According to HISS, 9R-BaRuO3 (sheared by +5.4% between the [1-100] and [11-20] axes) (remark: doubtful: the cells may differ in a second way, such as a distortion that only some of them made, so their differences needn't come from the stated change) has a density of states within about 0.4 eV of the Fermi level of 0.168 states/eV per atom, an energy relative to the unstrained cell of -12.64 meV/atom and a shear stress of 0.693 GPa.
At the r2SCAN+rVV10 level, HgZn4S4Te (R3m) shows a hole mass (harmonic mean over directions) of 0.288 m_e.
According to DFT-LDA, Pb3SnSeTe3 (P4/mmm) has a volume of 30.9 Å³ per atom.
According to MACE-MPA-0 (machine-learned potential), Pt3Cd (Pm-3m) (keeping the Pt3Ag lattice) has a lowest optical phonon at the zone centre (negative if imaginary) of 103.1 cm⁻¹.
According to DFT (PBEsol), SrLaAgSe3 (C2/m) (remark: doubtful) has a static dielectric constant of 16.7.
At the r2SCAN meta-GGA level, Bi2VSbO8 (I-4) shows a lowest optical phonon at the zone centre (negative if imaginary) of 60.07 cm⁻¹, a mean electronic relative permittivity of 5.899, a long-wavelength refractive index (mean over directions) of 2.429 and a birefringence (extraordinary less ordinary index) of -0.100.
According to r2SCAN+rVV10, LiCu2Si (Fm-3m) has a volume of 11.5 Å³ per atom. As measured, it has a volume of 12.04 Å³/atom (diffraction).
According to PBEsol+D3(BJ), RbNa2CuS2 (I4/mmm) (remark: without LO-TO splitting) has a highest zone-center phonon frequency of 452 cm⁻¹.
At the DFT (PBEsol) level, SnC (P42/mnm) shows a volume of 16.8 Å³ per atom.
According to PET-OMat-S (machine-learned potential), Mg2Pd2Sn (Immm) (keeping the Mg2Pd2Ga lattice) has a lowest optical phonon at the zone centre (negative if imaginary) of -50.06 cm⁻¹.
At the vdW-DF2 level, LuTiSbO6 (P312) shows a computed band gap of 2.36 eV.
At the PBEsol+SOC level, anti-ThCr2Si2-type Gd2BiO2 (uniaxially strained by +1% along [001]) shows a net magnetic moment of 2.77 μB per atom.